DFT results

Si2TeS3 (space group Cm) by PET-OMat-S+D3(BJ) (machine-learned potential) -> largest normal-mode wavenumber at the simulation cell's Brillouin-zone center 575.4 cm⁻¹
Ba2CoIn (space group R3m, #160) by r²SCAN -> lowest zone-center optical phonon frequency (negative if imaginary) 40.70 cm⁻¹
WRh4 (space group I4/mmm, #139) by GGA-PBEsol -> enthalpy of formation -0.08 eV atom⁻¹
CaSn2 (space group P-3m1), +1.5% uniaxial strain along [11-20] by LDA -> lowest zone-center optical phonon frequency (negative if imaginary) 137.2 cm⁻¹
Hf2Nb3V3S12 (space group P1, #1) by r²SCAN -> cell volume per atom 20.5 Å^3/atom
BaSrAg2Sb2 (space group P-3m1, #164) by r²SCAN -> calculated direct band gap 0.733 eV
Pd2InCu3 (space group P4/mmm, #123) by PET-OMat-S (machine-learned potential) -> C11 114.1 GPa, C12 130.7 GPa, C13 107.5 GPa, C33 188.4 GPa, C44 54.73 GPa
RbKLi2Te2 (space group P4mm, #99) by PBEsol on HSE06 bands with spin–orbit coupling -> directionally averaged electron mobility at 300 K 97.70 cm²/Vs, μ_e,ab (300 K) 98.78 cm²/Vs, electron mobility parallel to c at 300 K 95.54 cm²/Vs
Ba2YAsO6 (space group Fm-3m, #225) by HSE06 -> calculated direct band gap 5.399 eV
lanthanum niobate (LaNbO4) (space group I41/a, #88), -3% strain applied along the [001] axis by r²SCAN -> strain-induced change in total energy 5.505 meV/atom, uniaxial normal stress (compression negative) -4.194 GPa
NbTi2C2N (space group Amm2, #38) by GGA-PBEsol -> lowest zone-center optical phonon frequency (negative if imaginary) 63.69 cm⁻¹
Sr2Cu3Ge (space group R-3m, #166), in the Sr2Pd3Ge lattice by MACE-MPA-0 (machine-learned potential) -> lowest zone-center optical phonon frequency (negative if imaginary) -44.89 cm⁻¹
TiCrRu5Ir (space group Amm2, #38), at 16 gigapascals by r²SCAN -> a-axis length 3.712 Å, cell parameter along the b axis 7.491 Å, c lattice constant 7.472 Å, density ρ 12.74 g/cm³, average nearest-neighbour interatomic distance 2.571 Å, minimum first-shell distance around Cr 2.542 Å
La2Rh4NiPtB2 (space group I4/mmm, #139) by r2SCAN-L -> cell volume per atom 15.6 Å^3/atom
NiAuSn (space group I4/mmm), +1.5% uniaxial strain along [100], other dimensions held by SevenNet-0 (machine-learned potential) -> lowest zone-center optical phonon frequency (negative if imaginary) 42.88 cm⁻¹
gamma-InSe (space group R3m), +2.25% shear strain between [1-100] and [11-20] by r2SCAN+rVV10 -> strain-induced change in total energy 1.110 meV/atom, τ 0.536 GPa
HfTiN (space group P4/nmm, #129) by LAK -> cell volume per atom 13.9 Å^3/atom
potassium yttrium tetrafluoride (KYF4) (space group P4/mmm, #123) by PET-MAD-S 1.6 (machine-learned potential) -> lowest zone-center optical phonon frequency (negative if imaginary) 134.1 cm⁻¹, κ_l,avg (300 K) 5.255 W/m·K, κ_L perpendicular to c at 300 K 6.417 W/m·K, lattice contribution to the c-axis thermal conductivity at 300 K 2.930 W/m·K, average lattice thermal conductivity of the isotopically pure crystal at 300 K 5.261 W/m·K
PTe (space group I4/mmm, #139) by LDA -> cell volume per atom 24.5 Å^3/atom
K2ThCu2S4 (space group C2/m, #12), at 6 gigapascals by HSE06 -> cell volume per atom 20.9 Å^3/atom
BeMg3S4 (space group I-42m, #121) by PET-OMAD-S (machine-learned potential) -> cell volume per atom 20.1 Å^3/atom
ScPdNi4 (space group F-43m, #216), under uniaxial strain of +3% in the [110] direction, other dimensions fixed by GGA-PBEsol (remark: without LO-TO splitting) -> ω_max(Γ) 358 cm⁻¹
AgCoS2 (space group C2/m, #12) by r²SCAN -> enthalpy of formation -0.43 eV atom⁻¹
delafossite ScCuO2 (space group R-3m, #166), -3.6% strain applied along the [0001] axis by vdW-DF-cx -> cell volume per atom 12.6 Å^3/atom [experiment: unstrained ScCuO2 (R-3m): volume 12.75 Å³/atom (diffraction)]
zinc silicon arsenide (ZnSiAs2) (space group R3m, #160) by GGA-PBEsol -> lowest zone-center optical phonon frequency (negative if imaginary) 61.30 cm⁻¹
CuZn2Ge (space group P63/mmc, #194) by r2SCAN+rVV10 (remark: doubtful: it includes the strain energy of another functional's geometry) -> enthalpy of formation 0.15 eV atom⁻¹
In2SrF4 (space group I4/mmm, #139) by vdW-DF-cx -> lowest zone-center optical phonon frequency (negative if imaginary) 55.12 cm⁻¹
Ca2V2O7 (space group P-1), +3% uniaxial strain along [010], other dimensions held by HSE06 -> calculated band-gap energy 4.50 eV [experiment: unstrained Ca2V2O7 (P-1): band gap 2.67 eV (powder, UV-visible absorption edge)]
ScTiRh (space group P4/nmm, #129) by GGA-PBEsol -> cell volume per atom 17.2 Å^3/atom
HfV2C2 (space group Immm) by HSE06 -> enthalpy of formation -0.80 eV atom⁻¹
Sb3AlNAs3 (space group Cm, #8), (001) in-plane biaxial strain of -3% by HSE06 -> calculated band-gap energy 0.00 eV
CsRbCdCa2O4 (space group Cm, #8) by LDA (remark: doubtful) -> hole effective mass m_h* harmonically averaged over directions 2.826 m_e